Simulation summary

| Compound | Space group | Case | Functional | Result | experiment |
|---|---|---|---|---|---|
| NaLi3Cl4 | Pm-3m | - | PBEsol | density 2.151 g/cc; average nearest-neighbor distance ⟨d_NN⟩ 2.616 angstrom; length of lattice vector a 5.233 angstrom; average distance from Li to its 6 nearest neighbors 2.616 angstrom; average distance from Na to its 6 nearest neighbors 2.616 angstrom | - |
| HfTiWC2 | No. 160 | - | r2SCAN | density 11.52 g/cc; average nearest-neighbor distance ⟨d_NN⟩ 2.172 angstrom; length of lattice vector a 3.121 angstrom; unit cell dimension c 22.25 angstrom; mean Ti-site bond distance (CN = 6) 2.202 angstrom | - |
| GaInN2 | No. 115 | - | PBEsol | density 6.616 g/cc; average nearest-neighbor distance ⟨d_NN⟩ 2.015 angstrom; length of lattice vector a 3.339 angstrom; unit cell dimension c 4.786 angstrom; mean In-site bond distance (CN = 4) 2.141 angstrom | - |
| chalcopyrite copper gallium selenide | - | - | PBEsol | density 5.616 g/cc; average nearest-neighbor distance ⟨d_NN⟩ 2.397 angstrom; length of lattice vector a 5.575 angstrom; unit cell dimension c 11.08 angstrom; mean Se-site bond distance (CN = 4) 2.409 angstrom | density = 5.45 g/cm³ (chalcopyrite), a = 5.618 Å |
| HfMoTi2N4 | I-4m2 | - | PBEsol | density 8.845 g/cc; average nearest-neighbor distance ⟨d_NN⟩ 2.110 angstrom; length of lattice vector a 4.319 angstrom; unit cell dimension c 8.578 angstrom; mean Mo-site bond distance (CN = 6) 2.173 angstrom | - |
| hexagonal diamond Si | P63/mmc | - | r2SCAN | density 2.318 g/cc; average nearest-neighbor distance ⟨d_NN⟩ 2.351 angstrom; length of lattice vector a 3.829 angstrom; unit cell dimension c 6.336 angstrom; mean Si-site bond distance (CN = 4) 2.355 angstrom | a = 3.8, c = 6.28 Å (Si(IV), hexagonal hP4, 293 K, metastable phase); Si (diamond, Fd-3m): density = 2328 kg/m³ (298 K) |
| PbAs2O6 | P-31m | - | PBEsol | density 6.538 g/cc; average nearest-neighbor distance ⟨d_NN⟩ 1.932 angstrom; length of lattice vector a 4.925 angstrom; unit cell dimension c 5.478 angstrom; mean As-site bond distance (CN = 6) 1.857 angstrom | density = 6.42 g/cm³ (288 K), a = 4.87, c = 5.49 Å (PbSb2O6 type) |
| YTiSn | P4/nmm | - | PBEsol | density 6.075 g/cc; average nearest-neighbor distance ⟨d_NN⟩ 2.941 angstrom; length of lattice vector a 4.215 angstrom; unit cell dimension c 7.861 angstrom; mean Sn-site bond distance (CN = 9) 3.000 angstrom | - |
| ScAuSn | No. 194 | - | r2SCAN | density 9.616 g/cc; average nearest-neighbor distance ⟨d_NN⟩ 2.851 angstrom; length of lattice vector a 4.671 angstrom; unit cell dimension c 6.593 angstrom; mean Sc-site bond distance (CN = 14) 3.180 angstrom | - |
| HgGaO2 | No. 194 | - | PBEsol | density 9.641 g/cc; average nearest-neighbor distance ⟨d_NN⟩ 2.086 angstrom; length of lattice vector a 2.999 angstrom; unit cell dimension c 13.37 angstrom; mean Hg-site bond distance (CN = 2) 2.339 angstrom | - |
| B2 RuGa | Pm-3m | +1% biaxial strain in the (110) plane | PBEsol | density 10.49 g/cc; average nearest-neighbor distance ⟨d_NN⟩ 2.584 angstrom; shortest bond length from Ga to its first coordination sphere 2.584 angstrom; longest Ga bond length in the first coordination shell 2.615 angstrom; strain along the (110) plane normal -0.795 % | - |
| cubic cadmium(II) sulfide | No. 216 | - | PBEsol | density 4.835 g/cc; average nearest-neighbor distance ⟨d_NN⟩ 2.526 angstrom; length of lattice vector a 5.833 angstrom; mean S-site bond distance (CN = 4) 2.526 angstrom | density = 4838 kg/m³ (sphalerite), a = 5.825 Å (cubic, 300 K) |
| LaIr2Si2 | No. 139 | - | PBEsol | density 11.17 g/cc; average nearest-neighbor distance ⟨d_NN⟩ 2.562 angstrom; length of lattice vector a 4.100 angstrom; unit cell dimension c 10.25 angstrom; mean Ir-site bond distance (CN = 4) 2.408 angstrom | a = 4.111, c = 10.3 Å (ThCr2Si2-type (low-temperature polymorph), 300 K, powder XRD) |
| bcc molybdenum | - | - | PBEsol | density 10.40 g/cc; average nearest-neighbor distance ⟨d_NN⟩ 2.710 angstrom; length of lattice vector a 3.129 angstrom; mean Mo-site bond distance (CN = 8) 2.710 angstrom | density = 10.2 g/cm³ (bc cubic, 293 K), a = 3.147 Å (bcc, 293 K) |
| TiNbRu2 | No. 123 | - | r2SCAN | density 9.465 g/cc; average nearest-neighbor distance ⟨d_NN⟩ 2.669 angstrom; length of lattice vector a 3.080 angstrom; unit cell dimension c 6.340 angstrom; mean Nb-site bond distance (CN = 8) 2.746 angstrom | - |
| rock-salt HfN | Fm-3m | -1.2% biaxial strain in the (110) plane | PBEsol | density 14.22 g/cc; average nearest-neighbor distance ⟨d_NN⟩ 2.224 angstrom; shortest bond length from Hf to its first coordination sphere 2.224 angstrom; longest Hf bond length in the first coordination shell 2.248 angstrom; strain along the (110) plane normal 0.934 % | unstrained HfN (Fm-3m): density = 14 g/cm³ |
| BAl2N3 | P-3m1 | - | PBEsol | density 4.057 g/cc; average nearest-neighbor distance ⟨d_NN⟩ 1.917 angstrom; length of lattice vector a 2.742 angstrom; unit cell dimension c 6.711 angstrom; mean B-site bond distance (CN = 6) 1.861 angstrom | - |
| VMoSi | No. 216 | - | PBEsol | density 5.890 g/cc; average nearest-neighbor distance ⟨d_NN⟩ 2.521 angstrom; length of lattice vector a 5.822 angstrom; mean Mo-site bond distance (CN = 8) 2.521 angstrom | - |
| layered LiRhO2 | - | - | r2SCAN | density 6.273 g/cc; average nearest-neighbor distance ⟨d_NN⟩ 2.088 angstrom; length of lattice vector a 3.042 angstrom; unit cell dimension c 14.05 angstrom; mean Li-site bond distance (CN = 6) 2.161 angstrom | a = 3.018, c = 14.2 Å (powder) |
| BaCd2Sb2 | P-3m1 | - | PBEsol | density 6.396 g/cc; average nearest-neighbor distance ⟨d_NN⟩ 2.995 angstrom; length of lattice vector a 4.772 angstrom; unit cell dimension c 7.973 angstrom; mean Ba-site bond distance (CN = 6) 3.455 angstrom | a = 4.77, c = 8.08 Å (single crystal, single-crystal X-ray diffraction) |
| NbRu2Al | No. 123 | - | PBEsol | density 9.326 g/cc; average nearest-neighbor distance ⟨d_NN⟩ 2.651 angstrom; length of lattice vector a 4.286 angstrom; unit cell dimension c 3.122 angstrom; mean Nb-site bond distance (CN = 8) 2.651 angstrom | - |
| Co3RuAl4 | Im-3m | - | PBEsol | density 6.785 g/cc; average nearest-neighbor distance ⟨d_NN⟩ 2.484 angstrom; length of lattice vector a 5.737 angstrom; average distance from Ru to its 8 nearest neighbors 2.484 angstrom; average distance from Co to its 8 nearest neighbors 2.484 angstrom | - |
| Al2TaRu3 | P4/mmm | - | PBEsol | density 10.62 g/cc; average nearest-neighbor distance ⟨d_NN⟩ 2.619 angstrom; length of lattice vector a 3.060 angstrom; unit cell dimension c 8.992 angstrom; mean Al-site bond distance (CN = 8) 2.621 angstrom | - |
| LaMg3 | Fm-3m | - | r2SCAN | density 3.334 g/cc; average nearest-neighbor distance ⟨d_NN⟩ 3.248 angstrom; length of lattice vector a 7.500 angstrom; mean Mg-site bond distance (CN = 8) 3.248 angstrom | a = 7.48 Å (BiF3 type (D03)) |